First-principles data

BeSiP2 (R3m, #160) / DFT-PBEsol / lattice constant a 3.605 Å / lattice constant c 17.55 Å / density 2.499 g/cm³ / mean distance to the nearest neighbour 2.164 Å / shortest distance between two atoms 2.135 Å
alpha-ZrSi (Pnma, #62) / DFT-PBEsol / lattice constant a 6.942 Å / lattice constant b 3.774 Å / lattice constant c 5.276 Å [experimental value: a = 6.993, b = 3.784, c = 5.3 Å (powder, Debye-Scherrer XRD, on the paper's own axes)]
B1 SrS, nitrogen substitutional on sulfur (N(S)), 1/27 substitution / DFT-r2SCAN / lattice constant a 6.022 Å / mean distance from the doped site to its 6 nearest neighbours 2.884 Å / change in volume per atom -1.041 %
matlockite-type BaFI (P4/nmm, #129) / DFT-PBE / lattice constant a 4.661 Å / lattice constant c 8.388 Å / density 5.162 g/cm³ / mean distance to the nearest neighbour 3.020 Å / mean distance from Ba to its 4 nearest neighbours 2.720 Å [experimental value: a = 4.66, c = 7.95 Å (E0_1 type); BaFI (P4/nmm): density 5.45 g/cm³ (Eu-doped)]
Mg2Cu (Fddd) / DFT-r2SCAN / lattice constant a 5.203 Å / lattice constant b 8.949 Å / lattice constant c 18.21 Å / density 3.514 g/cm³ / mean distance to the nearest neighbour 2.659 Å / shortest distance between two atoms 2.589 Å [experimental value: a = 9.07 Å (oF48, on the paper's own axes)]
AlCuPt2 (P4/mmm, #123), tin substitutional on aluminum (Sn(Al)), x_Sn = 12.5% / DFT-PBE / lattice constant a 3.996 Å / lattice constant c 3.594 Å / mean distance from the doped site to its 12 nearest neighbours 2.788 Å / change in volume per atom 1.743 %
GeSi2 (Cm, #8) / DFT-PBE / lattice constant a 14.61 Å / lattice constant b 3.921 Å / lattice constant c 9.374 Å
PbAu2Ca2 (P4/mbm, #127), arsenic substitutional on lead (As(Pb)), 1/6 substitution / DFT-PBEsol / lattice constant a 8.044 Å / lattice constant c 3.696 Å / mean distance from the doped site to its 14 nearest neighbours 3.385 Å / change in volume per atom -1.385 %
Si3C (P-4m2, #115) / DFT-PBE / lattice constant a 3.442 Å / lattice constant c 5.023 Å
Ni2LaSi (R-3m, #166) / DFT-PBEsol / lattice constant a 3.973 Å / lattice constant c 14.87 Å / density 6.970 g/cm³ / mean distance to the nearest neighbour 2.493 Å / shortest distance between two atoms 2.342 Å [experimental value: a = 4.026, c = 15.066 Å (SrCu2Ga type, rhombohedral, single crystal, 300 K, hexagonal setting, single-crystal XRD)]
ZnMnO2 (P-6m2, #187) / DFT-PBEsol (remark: not the ground state) / lattice constant a 3.567 Å / lattice constant c 4.350 Å / density 5.276 g/cm³ / mean distance to the nearest neighbour 2.060 Å / shortest distance between two atoms 2.060 Å
ordered In0.75Ga0.25As0.25Sb0.75 (Pmm2, #25) / DFT-PBEsol / lattice constant a 4.463 Å / lattice constant b 4.468 Å / lattice constant c 12.63 Å
ordered Ge0.5Si0.5O2 (P21, #4) / DFT-PBEsol / lattice constant a 4.991 Å / lattice constant b 5.028 Å / lattice constant c 7.028 Å
ScBiO2Te (I4mm), Ge substituting for Bi, 1 in 5 / DFT-PBE / lattice constant a 3.823 Å / lattice constant c 12.74 Å / mean distance from the doped site to its 4 nearest neighbours 2.125 Å / change in volume per atom -0.272 %
NiFe (P4mm) / DFT-PBE / lattice constant a 2.505 Å / lattice constant c 14.42 Å
InHg (R-3m, #166), zinc substitutional on indium (Zn(In)), x_Zn = 12.5% / DFT-PBE / lattice constant a 3.582 Å / lattice constant c 14.29 Å / mean distance from the doped site to its 6 nearest neighbours 3.038 Å / change in volume per atom -3.198 %